First-principles data

## Cu2AsF in P-4m2
DFT-PBEsol results
DOS within ~0.2 eV of E_F: 0.281 states/eV per atom
mean Fermi speed: 5.871 10⁵ m/s

## Ni2Cu2In3Sn in Pmm2
DFT (r2SCAN) results
DOS within ~0.2 eV of E_F: 0.459 states/eV per atom

## Pd4GeGa in P-6m2, on the lattice of Pd4GeSi
DFT (LDA) results
DOS within ~0.2 eV of E_F: 0.431 states/eV per atom

## CuFPPb in P4/mmm
DFT-PBE results
DOS within ~0.2 eV of E_F: 0.225 states/eV per atom
mean Fermi speed: 9.548 10⁵ m/s

## AlAuCu in P3m1, under 9 GPa
WC results
DOS within ~0.2 eV of E_F: 0.289 states/eV per atom
mean Fermi speed: 8.969 10⁵ m/s

## Ba2InO6Re in Fm-3m
LAK results
DOS within ~0.2 eV of E_F: 0.438 states/eV per atom
spin polarisation in the vicinity of the Fermi level: 100 %
highest spin magnetic moment among all atomic sites: 1.756 μB

## B2 nickel monosilicide
PW91 results
DOS within ~0.2 eV of E_F: 0.328 states/eV per atom
mean Fermi speed: 6.962 10⁵ m/s

## CuFe in P-6m2
DFT-PBEsol results
DOS within ~0.2 eV of E_F: 0.800 states/eV per atom
mean Fermi speed: 3.793 10⁵ m/s
spin polarisation in the vicinity of the Fermi level: -32.73 %
highest spin magnetic moment among all atomic sites: 2.265 μB
measured: Fe0.5Cu0.5 (alloy, Fm-3m): ordered moment 2.35 μB (for Fe, low-temperature saturation magnetization)

## Ca2Ge (dicalcium germanide) in P63/mmc, under 8 GPa
DFT-PBEsol results
DOS within ~0.2 eV of E_F: 0.079 states/eV per atom

## TiTaMo6 in P4/mmm
DFT-PBE results
DOS within ~0.2 eV of E_F: 0.583 states/eV per atom

## Al3Ir2Ti in P-3m1, keeping the TiNi2Al3 lattice
DFT-PBE results
DOS within ~0.2 eV of E_F: 0.618 states/eV per atom

## L12 LaPd3, biaxial ε_∥ = -1%, (001) plane
DFT-PBEsol results
remark: doubtful
DOS within ~0.2 eV of E_F: 0.240 states/eV per atom

## Hf3TiCN3 in I4mm
DFT (r2SCAN) results
DOS within ~0.2 eV of E_F: 0.293 states/eV per atom

## Ge2Si3Sn in P3m1, -2% uniaxial deformation along [1-100]
DFT-PBEsol results
DOS within ~0.2 eV of E_F: 0.100 states/eV per atom

## Zn3As2 in Pn-3m
AM05 results
DOS within ~0.2 eV of E_F: 0.195 states/eV per atom

## PdNiPb in P4/nmm
DFT-PBEsol results
DOS within ~0.2 eV of E_F: 0.576 states/eV per atom
free-carrier plasma energy averaged over all directions: 4.371 eV
in-plane Drude plasma frequency: 4.326 eV
Drude plasma energy ħω_p along the c axis: 4.460 eV
direction-averaged ρλ: 13.41 10⁻¹⁶ Ω m²
basal-plane resistivity scaling figure of merit (ρ_0λ): 13.69 10⁻¹⁶ Ω m²

## CuPtSn2 in P-3m1
optB86b-vdW results
DOS within ~0.2 eV of E_F: 0.374 states/eV per atom
mean Fermi speed: 9.075 10⁵ m/s

## siderite (iron(II) carbonate), +1.5% uniaxial deformation along [1-100]
DFT-PBEsol results
DOS within ~0.2 eV of E_F: 0.926 states/eV per atom
spin polarisation in the vicinity of the Fermi level: -100 %
highest spin magnetic moment among all atomic sites: 3.387 μB
total energy per atom referenced to zero strain: 0.757 meV atom⁻¹
uniaxial tensile stress (negative in compression): 1.911 GPa
measured: unstrained FeCO3 (calcite type, R-3c): ordered moment 5 μB (for Fe, neutron diffraction)

## CrMo2N4V in P-3m1
LAK results
DOS within ~0.2 eV of E_F: 0.506 states/eV per atom

## CrB-type yttrium monosilicide
RPBE results
DOS within ~0.2 eV of E_F: 0.533 states/eV per atom
mean Fermi speed: 4.340 10⁵ m/s

## FeZrF6 in Fm-3m, on the lattice of MnZrF6
DFT-PBE results
DOS within ~0.2 eV of E_F: 0.843 states/eV per atom
spin polarisation in the vicinity of the Fermi level: -100 %
highest spin magnetic moment among all atomic sites: 3.607 μB

## F2Na5P in P4/mmm
PBE+D4 results
DOS within ~0.2 eV of E_F: 0.062 states/eV per atom

## Hf2Ru2VN5 in I4/mmm, on the lattice of Hf2Ti2VN5
PW91 results
remark: doubtful: the cells may be in different spin or electronic states, so their differences needn't come from the stated change
DOS within ~0.2 eV of E_F: 0.563 states/eV per atom

## ReS4Ta in P-6m2
LDA+SOC results
DOS within ~0.2 eV of E_F: 0.742 states/eV per atom

## MnZn in Pm-3m
WC results
DOS within ~0.2 eV of E_F: 0.500 states/eV per atom
mean Fermi speed: 2.876 10⁵ m/s
spin polarisation in the vicinity of the Fermi level: -41.72 %
highest spin magnetic moment among all atomic sites: 2.882 μB
measured: Mn0.50Zn0.50 (alloy, β1, CsCl type, Pm-3m): ordered moment 3.4 μB (for Mn, canted, total Mn moment, neutron diffraction)

## hexagonal tantalum diboride, under 6 GPa
DFT-PBE results
DOS within ~0.2 eV of E_F: 0.344 states/eV per atom
mean Fermi speed: 8.674 10⁵ m/s
free-carrier plasma energy averaged over all directions: 9.178 eV
in-plane Drude plasma frequency: 9.052 eV
Drude plasma energy ħω_p along the c axis: 9.424 eV
direction-averaged ρλ: 5.742 10⁻¹⁶ Ω m²

## CoIrGe2Si2 in R-3m
DFT-PBEsol results
DOS within ~0.2 eV of E_F: 0.378 states/eV per atom

## hcp palladium
DFT (LDA) results
DOS within ~0.2 eV of E_F: 2.247 states/eV per atom

## FeCoPt in C2/m, +1% biaxial strain in the (100) plane
rSCAN results
DOS within ~0.2 eV of E_F: 0.771 states/eV per atom
spin polarisation in the vicinity of the Fermi level: -65.10 %
highest spin magnetic moment among all atomic sites: 3.045 μB

## MoNTa in P3m1
WC results
DOS within ~0.2 eV of E_F: 0.614 states/eV per atom
mean Fermi speed: 5.567 10⁵ m/s

## PbCu2 in I4/mmm, on the lattice of MgCu2
DFT-PBE results
DOS within ~0.2 eV of E_F: 0.393 states/eV per atom
mean Fermi speed: 8.973 10⁵ m/s

## Ag2CuSn in Pmm2, under 20 GPa
DFT-PBE results
DOS within ~0.2 eV of E_F: 0.233 states/eV per atom